Within MACE-MPA-0 (machine-learned potential), Sr_Ba in rhombohedral BaLaTe2 (R3m) (1/7 substitution) is found to have a ΔE_sub of 0.2 eV.
Within LDA, monoclinic Hg6Zn3Cd3Se4Te8 (C2) is found to have a calculated band gap of 0.0 eV.
Se_Ge in stannite Cu2HgGeS4 (1/5 substitution) was studied in PBEsol, where its ΔE_sub equals 2.3 eV.
Within PBEsol, the (110) face of tetragonal YSc2Pd3 (P4/mmm) (film 9.4 angstroms in thickness) is found to have a work function of 3.4 eV.
Within LDA, the (10-10) face of trigonal Ti6NO (P-31c) (film 8.9 angstroms in thickness) is found to have an electronic density of states near the Fermi level (within about 0.2 eV) of 0.909 states/eV per atom.
Neutral V_Li (4-fold site) in triclinic Cs2Li2TiO4 (P-1) (36-atom supercell) was studied in r2SCAN, where its mean outward displacement of first-shell atoms from the defect site equals 0.203 Å and its greatest distance moved by any host atom equals 0.424 Å.
A neutral Y-on-Pt antisite in CaYPt2 (P4/mmm) (32-atom cell) was studied in r2SCAN, where its electronic density of states near the Fermi level (within about 0.4 eV) equals 0.472 states/eV per atom.
As measured, MoP2 (orthorhombic Cmc21) has a band gap of 0 eV (metallic, no gap). Within HSE06, monoclinic molybdenum diphosphide (P21) is found to have a calculated band gap of 0.0 eV.
Within HSE06, the (100) face of tetragonal SrHfPt (P4/nmm) (film 11.7 angstroms in thickness) is found to have a work function of 3.1 eV.
orthorhombic Ti3Fe5RuSi3 (Imm2) was studied in BEEF-vdW, where its bulk elastic modulus equals 229 GPa.
Within SCAN, Ge_In (next to 1 As and 3 Sb) in rhombohedral In3AlAs2Sb2 (R3m) (1/12 substitution) (remark: doubtful: it includes the strain energy of another functional's geometry) is found to have a ΔE_sub of 0.9 eV.
Within HISS, the (100) face of orthorhombic Ca3RhCu (Pmmn) (film 12.6 angstroms in thickness) is found to have a calculated band gap of 0.0 eV.
Within AM05, Bi substituting for Pb in MgPbF6 (R-3) (1 in 4) is found to have a total spin moment ms of the cell of 0.999 μB and a highest spin moment of any atom of 0.214 μB.
Within HSE06, a neutral As vacancy (site 2 of 4) in In5GaAs4Sb2 (Pmm2) (24-atom cell, from the pure elements) (remark: doubtful: it includes the strain energy of another functional's geometry) is found to have a formation energy E_f of 2.9 eV.
The (100) face of monoclinic SrRuSi2 (P21/m) (film 9.0 angstroms in thickness) was studied in mBEEF, where its work function equals 2.5 eV.
Within r2SCAN, the (11-20) face of rhombohedral Cd3Hg2S2Te3 (R3m) (film 6.6 angstroms in thickness) is found to have an average distance from each atom to its closest neighbor of 2.642 Å, a height difference between the highest and lowest nuclei in the film of 5.115 Å and a minimum atomic pair distance r_min of 2.468 Å.
The (100) face of monoclinic InGa3Al2As6 (C2) (film 6.1 angstroms in thickness) was studied in PBEsol, where its calculated minimum vertical band gap equals 0.402 eV.
Se_Cl (site 2 of 2) in triclinic Ti2HgCl4 (P-1) (1/16 substitution) was studied in rVV10 (remark: doubtful), where its total spin moment ms of the cell equals 0.944 μB and its highest spin moment of any atom equals 0.381 μB.
The (11-20) face of rhombohedral Ga2Al2BAs5 (R3m) (film 7.8 angstroms in thickness) was studied in PBEsol, where its electron affinity χ equals 4.3 eV.
Within PBEsol, neutral V_Cu in tetragonal Ir3Cu (P4/mmm) (32-atom supercell) is found to have an electronic density of states near the Fermi level (within about 0.4 eV) of 0.830 states/eV per atom.
A neutral Ca interstitial in Ca4Mg3 (R-3) (28-atom cell) was studied in r2SCAN, where its greatest distance moved by any host atom equals 3.462 Å.
Within HSE06, the (110) face of tetragonal Mg3Au4Zn (P4/mmm) (film 4.6 angstroms in thickness) is found to have a calculated band gap of 0.0 eV.
tetragonal CaPd4In2 (P42/mnm) was studied in PBEsol, where its calculated band gap equals 0.0 eV.
Within PBEsol, neutral V_Pb (site 1 of 3) in orthorhombic Pb5S4Te (Immm) (30-atom cell, chemical potentials of the pure elements) is found to have a formation energy E_f of 1.8 eV.